Simulation summary

With PET-OMat-S (machine-learned potential), we obtain for AuIn2SnBi (P3m1) (+3% biaxial strain in the (0001) plane, other dimensions held) an energy relative to the unstrained cell of 11.87 meV/atom and a mean in-plane stress, positive in tension of 2.120 GPa.
With SCAN+rVV10, we obtain for Sr4ZnCdO6 (C2/m) a calculated band gap of 1.2 eV.
Calculations on B6NP5 (Pmm2) with GGA-PBEsol yield a bulk modulus of 183 GPa.
Calculations on PtPdSe₃S (P1̄, #2) (P1̄ atomic arrangement with 42% mixed pairs) with LDA yield a density of states within about 0.4 eV of the Fermi level of 0.223 states/eV per atom.
With GGA-PBEsol, we obtain for IrP (Pnma) a calculated band gap of 0.0 eV.
With HSEsol, we obtain for CoNiP (P4/nmm, #129) ((100) biaxial strain, ε = +3%) a calculated band gap of 0.0 eV.
With TM, we obtain for CrCo₃ (Pmmm, #47) (remark: doubtful) a density of states within about 0.2 eV of the Fermi level of 1.248 states/eV per atom, a mean Fermi velocity of 2.660 10⁵ m/s, a spin polarisation near the Fermi level of -33.23 % and a largest spin moment on one atom of 1.504 μB.
With r²SCAN, we obtain for Mg₃P₂O₈ (Cmce, #64) a formation energy of -2.9 eV/atom. Experiment gives Mg3P2O8 (farringtonite, P21/c) a formation enthalpy of -3780.7 kJ/mol (298 K).
With vdW-DF-C09, we obtain for Cs₃FeO₄ (I4/mmm, #139) a largest spin moment on one atom of 2.914 μB.
Calculations on La₄Rh₂Cu₃Au (Cm, #8) (+2% biaxial (001) strain at constant perpendicular cell length) with r²SCAN yield a density of states within about 0.2 eV of the Fermi level of 0.585 states/eV per atom.
With r²SCAN, we obtain for LaHfSbO₆ (P312, #149) (+1% biaxial (112̄0) strain at constant perpendicular cell length) an onset of strong absorption (10 per μm) of 4.880 eV, a reflectance at 589 nm of 10.96 %, a refractive index at 589 nm of 1.990, an extinction coefficient at 589 nm of 0.000, a refractive index at 193 nm of 2.287 and an extinction coefficient at 193 nm of 0.458.
With HISS, we obtain for ordered Mg₀.₂₅Hg₀.₇₅S (P4̄3m, #215) an electron effective mass of 0.15 m_e.
Calculations on AuNi₄ (Immm, #71) with EAM (force field) (remark: without LO-TO splitting) yield a highest zone-center phonon of 275 cm-1.
Calculations on HfIrCu (Cmcm, #63) with rev-vdW-DF2 yield a volume of 16 Å³/atom.
Calculations on MgZnGe (P63/mmc) with HSE yield a lowest optical phonon at the zone centre (negative if imaginary) of -90.63 cm⁻¹.
Calculations on Mg₂Pb₃S₃Se₂ (Imm2, #44) (external pressure of 4 GPa) with r²SCAN yield a hole mass (harmonic mean over directions) of 0.248 m_e.
Calculations on La₂TiZnSb₂O₂ (P4̄m2, #115) with HSE yield an elastic constant C33 of 85.80 GPa, an elastic constant C44 of 33.42 GPa, a Poisson's ratio (Hill average) of 0.280, a longitudinal speed of sound in a polycrystal of 4.356 km/s, a transverse speed of sound in a polycrystal of 2.408 km/s and an elastic Debye temperature of 287.7 K.
With r²SCAN, we obtain for Cr₂Mn (C2/m, #12) ((010) biaxial strain, ε = +3%) a longest distance from Cr to its first shell of neighbours of 2.469 Å and a strain normal to the (010) plane of -1.915 %.
Calculations on Ni6Cu2Zn (Fmmm) with r²SCAN+rVV10 yield a magnetic moment of 0.4 μB/atom.
Calculations on rocksalt LaN (Fm3̄m, #225) (external pressure of 9 GPa) with revTPSS yield a volume of 17 Å³/atom. When LaN (Fm-3m) at ambient pressure is measured, the volume is 18.30 Å³/atom (diffraction).
Calculations on RePd₁₂ (Im3̄, #204) with r²SCAN-L yield a volume of 16 Å³/atom.
With PET-OMat-S (machine-learned potential), we obtain for Sc₄Pd₂AgIn (R3̄m, #166) ((112̄0) biaxial strain, ε = -1%) a volume of 20 Å³/atom.
With r²SCAN, we obtain for Ru₈Si (I4/mmm, #139) (ε_[110] = +1.2%, uniaxial) a calculated band gap of 0.0 eV.
Calculations on CaCoFeGe₂ (I4̄m2, #119) with GGA-PBEsol yield a density of 6.301 g/cm³, a mean distance to the nearest neighbour of 2.464 Å, a lattice constant a of 3.966 Å, a lattice constant c of 10.05 Å and a mean distance from the Co site to its 4 nearest neighbours of 2.303 Å.